First-principles data

crystal & space group & method & result & expt. \\
\hline
hexagonal NiMg₂ & #180 & r2SCAN & mismatch between the filled Ni d states and copper's 1.68 eV & - \\
V₂O₅ & #9 & r2SCAN & theoretical least direct gap 2.00 eV & V2O5 (Pmmn): smallest direct gap = 2.3 eV (powder, diffuse reflectance) \\
Mn₃Ni₂O₈ & #12 & HSE06 & theoretical least direct gap 3.27 eV; density 5.29 g/cm³ & - \\
VRa₂Si₂O₇Cl & #100 & r2SCAN+U & formation energy -3.06 eV/atom & - \\
IrTlTe₂ & #164 & HSE06 & theoretical band gap 0.00 eV & - \\
Mn₂MgB₂ & #127 & r2SCAN & largest atomic moment 3.03 μB; magnetisation 1.31 T; size of the spin polarisation at Fermi level 1 %; lead of parallel spins over the best other order 49 meV per magnetic atom & - \\
Fe4Pt9Au3 & Pm-3m & r2SCAN & density 17.70 g/cm³; cohesive energy 5.21 eV/atom; states at Fermi level 0.414 per eV per atom & - \\
Lu₃LaS₄ & #139 & r2SCAN & formation energy -2.09 eV/atom & - \\
CaCO₃ & #11 & PBE & volume 12.1 Å³/atom & CaCO3 (R-3c): volume = 12.22 Å³/atom (diffraction) \\
GdSI & #59 & r2SCAN+rVV10 & volume 34.9 Å³/atom & - \\
Fe₂Ca₃O₅Br₂ & #139 & r2SCAN+U & density 4.06 g/cm³; energy above competing phases 11 meV/atom & - \\
H₆OSCl₂ & #6 & r2SCAN+D4 & volume 12.8 Å³/atom & - \\
AgBiTe2 & P2/m & r2SCAN+rVV10 & formation energy -0.15 eV/atom & - \\
V₂FeAg₂KO₈ & #164 & r2SCAN+rVV10 & density 4.89 g/cm³; energy above competing phases 27 meV/atom; cohesive energy 5.11 eV/atom & - \\
Cu₃Te₂ & #99 & r2SCAN+rVV10 & net magnetic moment 0.00 μB/atom & - \\
PdMgSi & #129 & r2SCAN & volume 17.1 Å³/atom & - \\